DFT results

- tetragonal intermetallic V3Ga2 [P4/mbm, No. 127]: PBE density 6.79 g/cm³, energy above competing phases 84 meV/atom, cohesive energy 4.40 eV/atom, states at Fermi level 0.52 per eV per atom
- trigonal iron oxide Fe2O3 [P-31c, No. 163]: HSE06 volume 10.1 Å³ per atom [expt.: Fe2O3 (R-3c): volume = 10.06 Å³/atom (diffraction)]
- W2MoO2Br11 [P1]: r2SCAN+rVV10 net moment 0.00 μB per atom
- orthorhombic VO2F [Cmcm, No. 63]: r2SCAN+rVV10 volume 11.6 Å³ per atom
- cubic beryllium aluminum oxide BeAl2O4 [Fd-3m, No. 227], compare: structure: RPBE against the same structure energy in RPBE above the lower structure in its try's report 53 meV per atom
- hexagonal tantalum iron silicide Ta2Fe3Si [P63/mmc, No. 194]: r2SCAN largest atomic moment 2.13 μB, magnetisation 0.00 T, size of the spin polarisation at Fermi level 0.0 %, lead of parallel spins over the best other order -17 meV per magnetic atom
- Heusler LuPd2Pb [Fm-3m]: r2SCAN density 12.78 g/cm³, cohesive energy 4.56 eV/atom, states at Fermi level 0.41 per eV per atom
- triclinic FeVO4 [P-1, No. 2]: HSE06 calculated band gap 3.61 eV [expt.: optical gap = 2.1 eV]
- triclinic thallium cadmium selenide TlCd2Se3 [P1, No. 1]: r2SCAN+rVV10 calculated least direct gap 1.42 eV
- NiVO3 [Cmcm]: HSE06 calculated band gap 3.65 eV
- hexagonal scandium nickel silicide ScNiSi [P-6m2, No. 187]: r2SCAN energy of formation -0.82 eV per atom
- tetragonal magnesium beryllium nitride MgBe2N2 [I4/mmm, No. 139]: r2SCAN+rVV10 net moment 0.00 μB per atom
- orthorhombic intermetallic K3CdTl5 [Cmcm, No. 63]: r2SCAN+rVV10 density 6.52 g/cm³, energy above competing phases 24 meV/atom, cohesive energy 1.90 eV/atom, states at Fermi level 0.24 per eV per atom
- VAs [Cmcm]: r2SCAN density 6.39 g/cm³, energy above competing phases -101 meV/atom, cohesive energy 4.43 eV/atom, states at Fermi level 0.29 per eV per atom [expt.: VAs (Pnma): density = 6.28 g/cm³]
- orthorhombic LiW2BO8 [Pnn2, No. 34]: r2SCAN calculated least direct gap 2.61 eV
- tetragonal barium tin rhenium oxide Ba3SnRe2O9 [P4/mmm, No. 123]: r2SCAN density 8.58 g/cm³, cohesive energy 5.68 eV/atom